Calculated properties

Task: estimate the r²SCAN+rVV10 result for nonacobalt octasulfide (Co₉S₈) [No. 225].
Answer: density of states within about 0.4 eV of the Fermi level 0.410 states/eV per atom

Task: estimate the PBEsol result for the (100) surface of HfTiGeSi3 [C2] (4.3 Å film).
Answer: density of states within about 0.2 eV of the Fermi level 0.570 states/eV per atom

Q: What does PBEsol give for Ti incorporated on the In sublattice (site 2 of 2) in GaIn₃P₄ [No. 38] (1 in 12)?
A: The lattice constant a is 4.067 Å, the lattice constant b is 8.169 Å, the lattice constant c is 11.47 Å, the mean distance from the doped site to its 4 nearest neighbours is 2.395 Å and the change in volume per atom is -0.859 %.

Task: estimate the LDA result for hcp gold(0001) surface [No. 194] (12.2 Å film) (remark: doubtful: it includes the strain energy of another functional's geometry).
Answer: surface energy 1.53 J/m²
In the lab, Au (Fm-3m) shows a mean surface energy of 1.39 J/m² (polycrystal).

Q: What does PBE give for the (111) surface of L12 Pd3Fe [Pm-3m] (8.8 Å film)?
A: The net magnetic moment is 1.04 μB per atom.

Task: estimate the PBEsol result for substitutional P in a sheet of carbon (C) (1 in 32).
Answer: net spin moment of the cell 1 μB

Q: What does PBE give for vanadium incorporated on the Si sublattice (site 1 of 2) in α-silicon nitride (1 in 12)?
A: The substitution energy is 1.72 eV.

Task: estimate the SevenNet-l3i5 (machine-learned potential) result for ScLuYLaO₆ [No. 146].
Answer: elastic Debye temperature 415.6 K

Task: estimate the SevenNet-l3i5 (machine-learned potential) result for the (100) face of titanium orthosilicate (TiSiO₄) [No. 65] (15.7 Å film).
Answer: surface energy 0.68 J/m²

Q: What does r²SCAN+rVV10 give for a two-dimensional (2D) nanosheet of boron nitride (BN) [No. 187] (3 layers)?
A: The computed smallest direct gap is 5.207 eV.
In the lab, BN (hexagonal (h-BN), P63/mmc) shows a smallest direct gap of 6.45 eV (film, doped, 300 K, photocurrent excitation spectroscopy).

Q: What does PBE0@PBE give for MoWS₂Se₂ [No. 187]?
A: The computed widest gap near the Fermi level is 1.990 eV and the computed gap between filled and empty levels is 1.990 eV.
Experiment gives MoWS2Se2 (alloy, P63/mmc) an optical gap of 1.74 eV (nanostructure, UV-Vis absorbance).

Q: What does PBE give for the (110) surface of TiCo2Be [Fm-3m] (3.9 Å film)?
A: The density of states within about 0.2 eV of the Fermi level is 0.809 states/eV per atom.

Q: What does PBEsol give for Sn incorporated on the Sb sublattice in a sheet of LiSbSe₂ (under +1% of biaxial strain in its plane, 12.5% Sn)?
A: The change in area per atom is 0.000 %.

Task: estimate the PBE+D3(BJ) result for AuAgCs₂O₂ [No. 69].
Answer: volume 27.0 Å³ per atom

Task: estimate the LDA result for a two-dimensional (2D) nanosheet of MnCdCl₄ [No. 10] (2 layers).
Answer: ionization potential 6.47 eV

Q: What does MACE-MPA-0 (machine-learned potential) give for Si₂GeO₆ [No. 5]?
A: The volume is 13.6 Å³ per atom.